Q: What does r²SCAN give for the (112) facet of GaZr₂ (space group I4/mcm, tetragonal)?
A: The specific surface energy is 1.8 J/m^2.

Task: estimate the the RPA on formation and cohesion (on r²SCAN's orbitals) result for B₆As (boron subarsenide) (space group R-3m, rhombohedral) (remark: from grey As).
Answer: E_f (RPA) -0.22 eV per atom

Q: What does r²SCAN give for MnRb₂Se₃ (space group Cmcm, orthorhombic)?
A: The ΔHf is -1.0 eV per atom.

Q: What does r²SCAN give for CoFe (space group Fd-3m, cubic)?
A: The volume is 11 Å³/atom.
As measured, CoFe (Pm-3m) has a volume of 11.66 Å³/atom (diffraction).

Task: estimate the r²SCAN+rVV10 result for the (100) surface of SiSeS (space group P21/c).
Answer: specific surface energy 0.1 J/m^2

Task: estimate the r²SCAN result for the (101) surface of SrIr2GaSi (space group P4/nmm).
Answer: specific surface energy 1.4 J/m^2

Q: What does r²SCAN give for the (100) facet of Ta₂ZnN₄ (space group Fd-3m, cubic)?
A: The IP is 5.0 eV.

Q: What does r²SCAN give for the (111) facet of Al₃Th₂Si (space group Pmm2, orthorhombic)?
A: The specific surface energy is 1.1 J/m^2.

Task: estimate the r²SCAN result for Sc₂GeTe₄ (space group C2/m, monoclinic).
Answer: ΔHf -1.0 eV per atom

Task: estimate the r²SCAN result for Ta₂CrS₆ (space group C2/m, monoclinic).
Answer: shear modulus of elasticity 19 GPa and Young's modulus (Y) 47 GPa

Task: estimate the r²SCAN+rVV10 result for the (100) facet of rock-salt cesium fluoride.
Answer: IP 5.7 eV

Q: What does r²SCAN give for InTi₆Sb (space group Amm2, orthorhombic)?
A: The ΔHf is -0.3 eV per atom.

Task: estimate the r²SCAN result for Sn₂NiLa₃ (space group Pnma, orthorhombic).
Answer: volume 30 Å³/atom

Q: What does r²SCAN give for the (010) surface of Ba4InSbO8 (space group Cmmm)?
A: The specific surface energy is 0.6 J/m^2.

Q: What does a photovoltaic cell's simulation (drift-diffusion, with HSE06's gap and AMSET on r²SCAN's bands) give for Sn₄TiO₁₀ (space group P-1, triclinic)?
A: The PCE under a 405 nm laser is 0.00 %.

Q: What does HSE give for Na₂Cs₂B₁₀O₁₇ (space group C2/c, monoclinic)?
A: The B (HSE06) is 31 GPa, the HSE06 shear modulus G is 23 GPa and the modulus of elasticity (HSE06) is 54 GPa.

Task: estimate the r²SCAN+rVV10 result for Fr2K4Co2O5 (space group P42/mnm).
Answer: shear modulus of elasticity 9.9 GPa and Young's modulus (Y) 27.4 GPa

Q: What does r²SCAN give for CaLiAs (space group Pnma, orthorhombic)?
A: The bulk modulus B0 is 46 GPa.

Q: What does r²SCAN+DMFT at 600 K with a fixed double counting, paramagnetic give for Al₂Ga₂Mn₃ (space group Cmmm, orthorhombic) (double counting: fixed, bands: r2scan, kelvin: 600)?
A: The Eg (DMFT, paramagnetic) is 0.0 eV, the long-lived local magnetic moment (DMFT) is 2.53 Bohr magnetons and the instantaneous local moment from dynamical mean-field theory is 2.961 Bohr magnetons.

Q: What does r²SCAN give for ZnLaSbO (space group P4/nmm, tetragonal)?
A: The shear modulus of elasticity is 27 GPa and the Young's modulus (Y) is 72 GPa.

Task: estimate the r²SCAN result for the (10-11) facet of PbPdZr (space group P6₃/mmc, hexagonal) (remark: perhaps lowered by a distortion).
Answer: specific surface energy 1.1 J/m^2

Q: What does r²SCAN give for fluorite-type vanadium dihydride (NM calculation)?
A: The density is 4.79 g/cm3, the atomization energy per atom is 3.34 eV per atom and the total density of states (TDOS) at EF is 0.442 per eV per atom.
Experimentally, VH2 (Fm-3m) has a density of 4.51 g/cm³ and a cohesive energy of 3.42 eV per atom.

Task: estimate the GGA-PBEsol result for Zr2S (space group Pnnm).
Answer: volume 18 Å³/atom

Q: What does r²SCAN+DMFT at 600 K with a fixed double counting, paramagnetic give for ZrNi₄Cu₃O₁₂ (space group Im-3, cubic) (double counting: fixed, bands: r2scan, kelvin: 600)?
A: The Eg (DMFT, paramagnetic) is 0.0 eV, the maximum single-axis long-lived local moment of the paramagnetic phase from DMFT is 0.39 Bohr magnetons and the largest instantaneous local magnetic moment along one axis from DMFT is 1.29 Bohr magnetons.

Q: What does r²SCAN give for Au₅Pd₆Ge (space group Immm, orthorhombic)?
A: The magnetic moment per atom is 0.0 μB/atom.

Task: estimate the r²SCAN result for TiFePt2 (space group I4/mmm).
Answer: volume 14 Å³/atom

Task: estimate the r²SCAN+rVV10, harmonic result for K₄P₂O₆·4H₂O (space group Cc, monoclinic).
Answer: lowest zone-centre optical mode frequency calculated with r2SCAN (negative if imaginary) 46 cm^-1, highest zone-centre mode frequency from r²SCAN, neglecting LO–TO splitting 3437 cm^-1, lowest r2SCAN vibrational frequency among modes that double the unit cell (negative for an imaginary mode) 30 cm^-1, r2SCAN most negative phonon frequency (0 if no imaginary modes) 0 cm^-1, maximum phonon wavenumber at the r2SCAN level 3442 cm^-1 and mean phonon wavenumber at the r²SCAN level 808 cm^-1

Q: What does r²SCAN give for the (100) facet of ZnHf₂ (space group I4/mmm, tetragonal)?
A: The work function φ is 3.7 eV.

Task: estimate the r²SCAN result for MoAg₂Te₄O₁₂ (space group C2/c, monoclinic).
Answer: magnetic moment per atom 0.0 μB/atom

Task: estimate the r²SCAN result for SrLaMnSbO6 (space group Pc) (remark: not an altermagnet, but too close in energy to one to be ranked).
Answer: current spin polarization along the optimal direction 0.00 %, largest altermagnetic band splitting 0.00 eV and mean altermagnetic spin-splitting energy ⟨ΔE⟩ 0.000 eV

Q: What does r²SCAN give for ThAsN (space group P2₁/m, monoclinic)?
A: The volume is 21 Å³/atom.

Task: estimate the GGA-PBEsol result for CrO₅P (space group Pnma, orthorhombic).
Answer: magnetization μ_0M (PBEsol) 0.00 T